Cs2LiLuI6 (space group Fm-3m) / PET-OMAD-S (machine-learned potential) / enthalpy of formation -1.49 eV per atom
Bi2Te3 (space group R-3m, rhombohedral), at a pressure of 3 GPa / r2SCAN meta-GGA / average volume per atom 31.8 Å3/atom [experiment: Bi2Te3 (R-3m) at ambient pressure: volume 33.95 Å³/atom (diffraction)]
Co3Sb (space group Pm-3m, cubic) / revTPSS / average volume per atom 12.0 Å3/atom
Sr2AsF (space group R-3m, rhombohedral) / HISS / average volume per atom 26.1 Å3/atom
antifluorite Be2Si / HSE06 hybrid DFT / average volume per atom 12.2 Å3/atom
MgCo2BiO6 (space group R3, rhombohedral), -2% (0001) biaxial strain / r2SCAN meta-GGA / density of states N(E) averaged over approximately E_F ± 0.2 eV 0.376 states/eV per atom / strain energy per atom 9.760 meV atom⁻¹ / ⟨σ_∥⟩ (tension positive) -7.663 GPa
PbSe (space group Pm-3m) / SCAN+rVV10 / enthalpy of formation -0.31 eV per atom [experiment: PbSe (Fm-3m): formation enthalpy -23.9 kcal/mol (298 K)]
Pd2AgCu3 (space group I4/mmm, tetragonal), I4/mmm ordering, 67% unlike pairs / EAM (force field) / ω_max(Γ) of the simulation cell 219.0 cm-1
In3Al2PSb4 (space group C2, monoclinic) / MACE-MPA-0+D3(BJ) (machine-learned potential) / lowest zone-center optical phonon frequency (negative if imaginary) 55.74 cm-1
NbMoSiC3 (space group P3m1, trigonal), P3m1 ordering, 36% unlike pairs / PET-OMat-S (machine-learned potential) / average volume per atom 12.6 Å3/atom
FeIr4In3 (space group P4/mmm, tetragonal) / r2SCAN+SOC / net spin moment 0.54 μB/atom
LiHg2TlTe4 (space group I-42m, tetragonal) / DFT (PBEsol) / Voigt–Reuss–Hill shear modulus 10.82 GPa / aggregate Young's modulus Y (VRH) 29.09 GPa / elastic stiffness c11 39.06 GPa / elastic stiffness c12 26.74 GPa / elastic stiffness c13 26.73 GPa / elastic stiffness c33 42.01 GPa
BaVAs2O8 (space group C2/m, monoclinic), at a pressure of 10 GPa / r2SCAN meta-GGA / unit-cell edge length a 7.667 angstrom / lattice parameter b 5.376 angstrom / cell length c 7.364 angstrom / theoretical density 5.160 g/cc / nearest-neighbor distance averaged over all atoms 1.779 angstrom / min. O–1NN distance 1.659 angstrom
FeMn5 (space group P4/mmm, tetragonal), at the lattice parameters of FeNi5 / HSE06 hybrid DFT / computed bandgap energy 0.00 eV
Lu2SSe2 (space group Immm, orthorhombic), +2% strain along the [001] axis, no transverse cell relaxation / r2SCAN meta-GGA / computed bandgap energy 1.35 eV
Mg3PbH2 (space group Cmcm, orthorhombic) / r2SCAN meta-GGA / computed bandgap energy 0.00 eV
Sr2MgAg4Ga3 (space group P-4m2) / MS0 (remark: doubtful: it includes the strain energy of another functional's geometry) / enthalpy of formation -0.37 eV per atom
WVSi4C6 (space group P3m1, trigonal) / vdW-DF2 / density of states N(E) averaged over approximately E_F ± 0.4 eV 0.354 states/eV per atom
Mn2CoIn (space group F-43m), +1.2% biaxial strain in the (001) plane / DFT (PBEsol) (remark: doubtful) / net spin moment 0.47 μB/atom [experiment: unstrained Mn2CoIn (F-43m): saturation moment per atom 0.475 μB (polycrystal, 5 K, SQUID)]
B3AsSb2 (space group Cm, monoclinic) / DFT (PBEsol) / density of states N(E) averaged over approximately E_F ± 0.2 eV 0.150 states/eV per atom
Ru4RhNi (space group P3m1, trigonal), at a pressure of 5 GPa / HSE06 hybrid DFT / average volume per atom 12.7 Å3/atom
KIn2GaI4 (space group P2/m) / PET-OMat-S (machine-learned potential) / bulk modulus K 14 GPa
NbMo3Se7Te (space group P3m1, trigonal), +1% (0001) biaxial strain / DFT-LDA (remark: doubtful: the average over energy may be far from the value at the Fermi level itself, and can even change the other way) / density of states N(E) averaged over approximately E_F ± 0.4 eV 0.255 states/eV per atom
TaIrCuIn (space group F-43m, cubic) / DFT (PBEsol) (remark: without LO-TO splitting) / highest-frequency Γ mode without LO–TO splitting 182 cm-1